Computed values

| compound | space group | method | remark | ΔHf [eV/atom] | measured |
|---|---|---|---|---|---|
| BiAsSe3 | R3m | r²SCAN+D3(BJ) | - | -0.23 | - |
| Na2LiMoO3F3 | R3 | LDA | doubtful: it includes the strain energy of another functional's geometry | -2.69 | - |
| scandium rhodium tin germanide (Sc2Rh4SnGe) | P4/nmm | PBEsol | - | -0.91 | - |
| iridium germanide (Ir3Ge4) | R-3m | r2SCAN | - | -0.26 | - |
| Sb2Te3 | R-3c | PBEsol | - | 0.00 | Sb2Te3 (R-3m): formation enthalpy -59.05 kJ/mol (powder, 298 K, EMF with glycerol electrolyte) |
| CuSnBi intermetallic | Fddd | SG4 | doubtful: it includes the strain energy of another functional's geometry | 0.02 | - |
| hafnium ruthenium palladium arsenide (Hf2RuPdAs2) | I-42d | AM05 | doubtful: it includes the strain energy of another functional's geometry | -0.71 | - |
| Y2ZrN3 | P-3m1 | PBEsol | - | -1.94 | - |
| W2VSe6 | C2/m | rev-vdW-DF2 | - | -0.50 | - |
| lead tantalum oxide (PbTaO3) | Pm-3m | r2SCAN | - | -2.25 | - |
| Li2In2Te3S | C2 | PBEsol | - | -0.66 | - |
| Cd5SnS5Se | P3m1 | LDA | doubtful: it includes the strain energy of another functional's geometry | -0.57 | - |
| AgCuIn2 intermetallic | P-6m2 | PBEsol | - | 0.09 | - |
| Sc3As2Se | P-3m1 | MS1 | - | -1.57 | - |
| In4Se3S2 | C2/m | TM | doubtful: it includes the strain energy of another functional's geometry | -0.54 | - |
| lead mercury telluride (PbHg3Te4) | R3m | SCAN+rVV10 | doubtful: it includes the strain energy of another functional's geometry | -0.11 | - |
| Mn2Ti3AlS8 | R-3m | PBEsol | - | -1.13 | - |
| Cs2KMoBrCl5 | I4mm | PBEsol | - | -1.58 | - |
| Ta8Sn | I4/mmm | PET-OMat-S (machine-learned potential) | - | -0.01 | - |
| RhNiCu2Al4 | Immm | PBEsol | - | -0.56 | - |
| Sc5Co4In intermetallic | P4/mmm | PBEsol | - | -0.39 | - |
| thallium ytterbium fluoride (TlYbF3) | Pm-3m | PBEsol | doubtful: two programs disagree under PBEsol | -3.25 | - |
| Sb2NaTe4 | P3m1 | rev-vdW-DF2 | - | -0.10 | - |
| tin tungsten oxide (SnW2O8) | P-3m1 | r²SCAN+D3(BJ) | - | -2.10 | - |